Calculated properties

* trigonal BeCd3Zn2S6 (space group P3m1, #156), Ag replacing Cd (site 1 of 3), 1 in 9: r2SCAN cell parameter a 3.874 Å, c-axis length 19.69 Å, average bond length at the dopant site (4 nearest neighbors) 2.474 Å, relative change in mean atomic volume -0.934 %
* tetragonal TaTiRu2 (space group P4/mmm, #123): PBE cell parameter a 3.098 Å, c-axis length 6.364 Å, crystal density 11.71 g/cm3, average nearest-neighbor distance ⟨dNN⟩ 2.691 Å, shortest nearest-neighbor distance 2.673 Å
* AgCuS (space group Pnma): r2SCAN cell parameter a 8.140 Å, cell length b 3.985 Å, c-axis length 6.575 Å, crystal density 6.336 g/cm3, average nearest-neighbor distance ⟨dNN⟩ 2.319 Å, shortest nearest-neighbor distance 2.239 Å; vs experimental value: AgCuS (stromeyerite, Cmcm): density = 6.33 g/cm³ (calculated from X-ray cell)
* Se (space group P3121): PBE+D3(BJ) cell parameter a 4.060 Å, c-axis length 5.135 Å; vs experimental value: a = 4.366, c = 4.959 Å (hexagonal, 298 K)
* orthorhombic Na4Fe3ZnAs4 (space group Pmm2, #25), Pb replacing As (next to 3 Fe and 1 Zn), 25% Pb: PBE cell parameter a 3.955 Å, cell length b 8.039 Å, c-axis length 7.629 Å, average bond length at the dopant site (4 nearest neighbors) 2.774 Å, relative change in mean atomic volume 6.384 %
* rhombohedral graphite (carbon) (space group R-3m, #166): rev-vdW-DF2 cell parameter a 2.466 Å, c-axis length 9.974 Å, crystal density 2.279 g/cm3, average nearest-neighbor distance ⟨dNN⟩ 1.423 Å, mean interlayer spacing ⟨d⟩ 3.325 Å; vs experimental value: a = 2.46, c = 10.061 Å (rhombohedral graphite, hexagonal axes, X-ray diffraction); C (phase not stated): density = 2250 kg/m³ (293 K, not diamond)
* orthorhombic Hg4SSe2Te (space group Amm2, #38), Cu replacing Hg (next to 2 Se and 2 Te), 6.25% Cu: LDA cell parameter a 4.261 Å, cell length b 8.581 Å, c-axis length 12.21 Å, average bond length at the dopant site (4 nearest neighbors) 2.405 Å, relative change in mean atomic volume -2.514 %
* trigonal Al3PAsSb (space group P3m1, #156), Si replacing P, 1 in 4: LDA cell parameter a 4.037 Å, c-axis length 10.10 Å, average bond length at the dopant site (4 nearest neighbors) 2.411 Å, relative change in mean atomic volume 0.499 %
* tetragonal MoGeSi (space group I4mm, #107), W replacing Mo, 20% W: PBE cell parameter a 3.279 Å, c-axis length 8.086 Å, average bond length at the dopant site (10 nearest neighbors) 2.682 Å, relative change in mean atomic volume 0.137 %
* C49 TiSi2 (space group Cmcm), W substituting for Ti, 10% W: PBEsol cell parameter a 3.504 Å, cell length b 13.33 Å, c-axis length 3.565 Å, average bond length at the dopant site (10 nearest neighbors) 2.657 Å, relative change in mean atomic volume -0.277 %
* trigonal TaCrMoC3 (space group P3m1, #156), vanadium replacing Ta, under +1% of biaxial strain in the (0001) plane, 11.1% V: PBE cell parameter a 3.124 Å, c-axis length 7.259 Å, average bond length at the dopant site (6 nearest neighbors) 2.163 Å, relative change in mean atomic volume -0.315 %
* tetragonal digallium pentatelluride (Ga2Te5) (space group I4/m, #87): r2SCAN cell parameter a 8.140 Å, c-axis length 6.917 Å, crystal density 5.633 g/cm3, average nearest-neighbor distance ⟨dNN⟩ 2.707 Å, shortest nearest-neighbor distance 2.652 Å; vs experimental value: a = 7.913, c = 6.848 Å (X-ray diffraction), density = 5.85 g/cm³ (tetragonal, single crystal, directly measured density)